First-principles data

[AM05] β-HfBaP2O8, biaxial ε∥ = +0.75%, (0001) plane: calculated smallest direct gap = 4.505 eV
[PBE0] tetragonal Al2SrSe4 (space group I422): calculated smallest direct gap = 4.734 eV
[TPSS] monoclinic BiZnS2I (space group C2/m): calculated smallest direct gap = 2.132 eV
[HSE] orthorhombic stannous sulfide (space group Cmc2_1), biaxial ε∥ = -1.5%, (001) plane: calculated smallest direct gap = 1.612 eV; vs observed: unstrained SnS (alpha-SnS, orthorhombic Pnma): smallest direct gap = 1.39 eV (single crystal, 27 K, spectroscopic ellipsometry)
[GW (G0W0@r2SCAN)] tetragonal B2NAs (space group P-4m2), at a pressure of 2.5 GPa: calculated smallest direct gap = 0.836 eV
[HLE16] monoclinic GeSiO4 (space group Cc): calculated smallest direct gap = 5.596 eV
[HSE] orthorhombic boron trisulfide (space group Cmc2_1): calculated smallest direct gap = 3.132 eV
[PBEsol+D3] monoclinic rubidium bisulfide (space group P2_1/m), fixed KHS cell: calculated smallest direct gap = 3.223 eV
[HISS+SOC] 2H-molybdenum(IV) telluride (space group P6_3/mmc), [11-20], [0001] shear strain component = +2.4%: calculated smallest direct gap = 1.246 eV; vs observed: unstrained MoTe2 (P63/mmc): smallest direct gap = 1.06 eV (spectroscopic ellipsometry)
[DD-RSH-CAM] rhombohedral HgMgO2 (space group R-3m), under uniaxial strain of +2.4% in the [0001] direction, other dimensions fixed: calculated smallest direct gap = 4.307 eV
[HSE] monoclinic Cd5ZnMgTe7 (space group Cm), at a pressure of 4 GPa: calculated smallest direct gap = 2.070 eV
[SCAN0] tetragonal MgLi2H4 (space group I4/mmm): calculated smallest direct gap = 6.293 eV
[HSEsol] cubic SnPtScLi (space group F-43m), biaxial ε∥ = +1%, (001) plane: calculated smallest direct gap = 1.714 eV
[evGW0@r2SCAN] rhombohedral Hg2Cd3Se5 (space group R3m): calculated smallest direct gap = 0.523 eV
[revPBE0] Sr2OTe (space group P4/nmm), on the lattice of Ba2OTe: calculated smallest direct gap = 3.623 eV
[HSE03] rhombohedral magnesium fluosilicate (space group R-3): calculated smallest direct gap = 9.830 eV, shear modulus (Hill average) = 39.52 GPa, Young's modulus (Hill average) = 80.19 GPa, elastic constant C11 = 72.95 GPa, elastic constant C12 = -24.07 GPa, elastic constant C13 = 18.99 GPa
[HSE06+D3(BJ)] monoclinic diarsenic tritelluride, ε_[001] = -4.5%, uniaxial: calculated smallest direct gap = 0.712 eV, energy relative to the unstrained cell = 8.139 meV/atom, uniaxial stress, positive in tension = -2.116 GPa; vs observed: unstrained As2Te3 (monoclinic, C2/m): band gap = 1.0 eV (0 K)
[HSE] rhombohedral Al2In3AsSb4 (space group R3m), biaxial ε∥ = -0.5%, (0001) plane: calculated smallest direct gap = 0.325 eV
[HSEsol] HfO2 (space group Pca21), +3.6% shear strain between [100] and [010]: calculated smallest direct gap = 6.124 eV; vs observed: unstrained HfO2 (monoclinic, P21/c): smallest direct gap = 5.61 eV (powder, 300 K, diffuse reflectance)
[HSE06+D3(BJ)] ZnAl2SnO6 (space group P-3m1), on the lattice of CdAl2SnO6: calculated smallest direct gap = 0.504 eV
[DSH] hexagonal Sr3Na3AsSb2 (space group P-62m), at a pressure of 6 GPa: calculated smallest direct gap = 1.900 eV
[rev-vdW-DF2] Cd2Hg2ZnS5 (space group Cm): calculated smallest direct gap = 0.365 eV
[GGA-PBEsol] monoclinic strontium molybdate(VI) (space group C2/c) (remark: doubtful: it relaxed to a cell whose proportions differ from the given one's by over 8%): calculated smallest direct gap = 2.765 eV
[HSE] magnesium metasilicate ilmenite, ε_[1-100] = +1.5%, uniaxial: calculated smallest direct gap = 8.062 eV; vs observed: unstrained MgSiO3 (enstatite, Pbca): band gap = 8.8 eV (300 K, normal-incidence specular reflectance)